Simulation summary

Crystal; Space group; System; Theory; Remark; net spin moment [μB/atom]; expt.
spinel cadmium chromium selenide; Fd3̄m; -1% uniaxial strain along [111]; WC; -; 0.9; unstrained CdCr2Se4 (spinel, Fd-3m): saturation moment per atom = 0.771 μB (4 K)
TiCo; Pm-3m; on the lattice of TiOs; DFT-PBEsol; -; 0.4; -
tetragonal FeMnNi₆; P4/mmm; +1.6% biaxial strain in the (001) plane; DFT (LDA); -; 1.1; -
Mn3Pd3AsP2; P-6; -; DFT (LDA); -; 1.0; -
cubic nickel (Ni); Fm3̄m; spins ferromagnetic; DFT-PBE; -; 0.6; Ni (Fm-3m): saturation moment per atom = 0.6158 μB (0 K, saturation magnetisation)
hexagonal CuLaNi₄; P6̄m2; +1.5% uniaxial strain along [0001], other dimensions held; DFT (LDA); doubtful; 0.0; -
hexagonal LaMnSi₃; P6₃/mmc; -; DFT-PBE; -; 0.2; -
monoclinic Cr3Se4; C2/m; +1.6% uniaxial strain along [010]; DFT-PBE; -; 1.4; -
PtNi5; P2/m; +0.75% uniaxial strain along [010]; DFT-PBE; -; 0.6; -
cubic chromium ditelluride (CrTe₂); Pa3̄; spins ferromagnetic; LAK; -; 1.3; CrTe2 (P-3m1): saturation moment per atom = 0.7 μB (magnetisation)
CrMnO4; Cmmm; -2.25% uniaxial strain along [100]; hybrid DFT (HSE06); -; 0.2; unstrained Mn0.5Cr0.5O2 (alloy, orthorhombically distorted rutile, CaCl2 type, Pnnm): saturation moment per atom = 0.107 μB
Mn6SnGeC2; P4/mmm; -; SCAN; -; 1.2; MnSn0.166667Ge0.166667C0.333333 (alloy, Pm-3m): saturation moment per atom = 0.144 μB (1.8 K, isothermal magnetization M(H))
orthorhombic AgMnO₄Sc; Pmc2₁; -; PBE+U; -; 0.4; -
α-iron; -; -; DFT-PBEsol; -; 2.1; saturation moment per atom = 2.18 μB (derived from measured magnetisation and density)
rhombohedral BiO₃Ru; R3m; -; DFT (r2SCAN); -; 0.2; -
rhombohedral manganese sulfide (MnS); R3̄m; +1.6% biaxial strain in the (0001) plane; RPBE; -; 0.0; -
Li2CuW2O8; P-1; -; DFT (LDA); -; 0.0; -
Li2Ni11CdBi7; Pm; -; DFT-PBE; -; 0.0; -
Pb2TiCrO6; P4/mmm; on the lattice of Ca2TiCrO6; DFT-PBE; -; 0.2; -
Os2NiO6; R-3m; -; PBE+U; -; 0.1; -
orthorhombic AlFePtRh; Pmmm; at 4.5 GPa; RPBE; -; 0.9; -
rhombohedral BiFe₂O₆P; R3m; spins ferromagnetic; PBE+U; -; 1.0; -
tetragonal barium iron tantalate (Ba₂FeTaO₆); P4/mmm; -; WC; not the ground state; 0.4; -
Cs2Mg5V2Sn; I4/mmm; -; DFT-PBE; -; 0.0; -